{"compound": "hexagonal zinc sulphide", "measured": "volume 19.81 Å³/atom (diffraction)", "method": "r2SCAN-L", "volume [Å³ per atom]": 20}